| compound | space group | system | experimental value | functional | remark | result |
|---|---|---|---|---|---|---|
| Ti₅TaSiC₃ | P3m1, trigonal | - | - | MN15-L | - | reflectance at 589 nm 51.62 %; refractive index at 589 nm 3.070; extinction coefficient at 589 nm 2.969; refractive index at 193 nm 1.685; extinction coefficient at 193 nm 1.978 |
| NiAs-type IrSn | - | (112̄0) in-plane biaxial strain of +0.75% | unstrained IrSn (P63/mmc): volume 19.05 Å³/atom (diffraction) | BEEF-vdW | - | volume 20.3 Å³/atom |
| GaAl₆BN₈ | P3m1, trigonal | - | - | DFT (PBEsol) | - | formation energy -1.21 eV/atom |
| TaPt₆Ga | P4/mmm, tetragonal | - | - | DFT (PBEsol) | - | formation energy -0.63 eV/atom |
| Nb₂Ni₃Co | R3̄m, rhombohedral | - | - | MACE-MPA-0 (machine-learned potential) | - | elastic constant C44 85.21 GPa; Poisson's ratio (Hill average) 0.325; longitudinal speed of sound in a polycrystal 6.114 km/s; transverse speed of sound in a polycrystal 3.111 km/s; elastic Debye temperature 441.8 K |
| Cu₃Ag₃In₂ | R3̄m, rhombohedral | (101̄0) in-plane biaxial strain of -3% | - | r2SCAN meta-GGA | doubtful | energy relative to the unstrained cell 12.83 meV/atom |
| fcc Xe | - | - | - | PBEsol+D3+SOC | - | mean electron effective mass 0.39 m_e |
| Mn₄HgO₅ | I4/m, tetragonal | AFM, alternating (001) planes | - | HSE06 hybrid DFT | - | computed band gap 0.00 eV |